Calculated properties

Within r2SCAN+rVV10, GaInMgTe₂Se₂ [R3m] is found to have an average volume per atom of 28.6 Å³ per atom.

Within DFT-HSE06, LiGaS2 [Pna21] is found to have an average volume per atom of 20.1 Å³ per atom. In experiments on it, the volume is 20.01 Å³/atom (diffraction).

GeF₃ [Pm3̄m] was studied in DFT-r2SCAN, where its average volume per atom equals 15.4 Å³ per atom.

Within DFT-r2SCAN, Zr7NbMo [R3] is found to have an average volume per atom of 21.8 Å³ per atom.

Within DFT-r2SCAN, AlGa₃ [P4₂/mnm] is found to have an average volume per atom of 20.5 Å³ per atom.

Within DFT-r2SCAN, Ir₂TiB₂ [C2/m] (without spin polarization) is found to have an average volume per atom of 11.5 Å³ per atom.

Within DFT-r2SCAN, Li4Be3B3 [Im-3m] is found to have an average volume per atom of 9.4 Å³ per atom.

TiNiSi-type CoMnGe was studied in DFT-PBEsol, where its average volume per atom equals 12.3 Å³ per atom.

Within DFT-r2SCAN, MgAgSb [F-43m] is found to have an average volume per atom of 23.0 Å³ per atom. When MgAgSb (I-4c2) is measured, the volume is 22.27 Å³/atom (diffraction).

AgTa₂B₃ [Pmmn] was studied in r2SCAN+rVV10, where its average volume per atom equals 11.1 Å³ per atom.

Within r2SCAN+rVV10, Rh₃Ti₃SiP₂ [P6̄2m] is found to have an average volume per atom of 13.8 Å³ per atom.

Within DFT-r2SCAN, V₃Ti₄SbO₁₈ [P1] is found to have an average volume per atom of 10.6 Å³ per atom.